{"formula": "orthorhombic HfO₂ (hafnia)", "sg": "No. 61", "xc": "PBEsol", "average volume per atom [Å3/atom]": 11, "experimental value": "volume = 11.04 Å³/atom (diffraction)"}
{"formula": "monoclinic Te (tellurium)", "sg": "No. 5", "xc": "rVV10", "G_Hill [GPa]": 16.23, "Young's modulus (Voigt–Reuss–Hill average) [GPa]": 40.81, "VRH Poisson's ratio": 0.258, "experimental value": "Te (P3121): Young's modulus = 41 GPa; Te (hexagonal, P3121): Poisson's ratio = 0.33; Te (trigonal, P3121): shear modulus = 16 GPa"}
{"formula": "Y3AlO6", "sg": "Cm", "xc": "PBE0@PBE", "calculated band gap [eV]": 6.3}
{"formula": "tetragonal CuO (copper(II) oxide)", "sg": "No. 131", "case": "Ag substitutional on Cu (Ag_Cu), x_Ag = 6.25%", "xc": "LDA", "remark": "doubtful: the average over energy may be far from the value at the Fermi level itself, and can even change the other way", "electronic density of states near the Fermi level (within about 0.4 eV) [states/eV per atom]": 0.563}
{"formula": "cubic WAu₃", "sg": "No. 225", "xc": "r2SCAN", "remark": "doubtful", "mass density [g/cm3]": 18.96}
{"formula": "kyanite (Al₂SiO₅)", "xc": "PBE0@PBE", "calculated largest gap near EF [eV]": 8.479, "calculated occupied-unoccupied gap [eV]": 8.479, "experimental value": "band gap = 9.4 eV (kyanite, 300 K, normal-incidence specular reflectance)"}
{"formula": "Ta2WMoS8", "sg": "Pmm2", "case": "neutral S vacancy (next to 1 Mo and 2 Ta), 24-atom cell", "xc": "optB88-vdW", "electronic density of states near the Fermi level (within about 0.4 eV) [states/eV per atom]": 0.409}
{"formula": "orthorhombic NbVP₂", "sg": "No. 44", "xc": "PET-MAD-S 1.6 (machine-learned potential)", "lowest ω_opt(Γ) (< 0 if imaginary) [cm-1]": 195.5}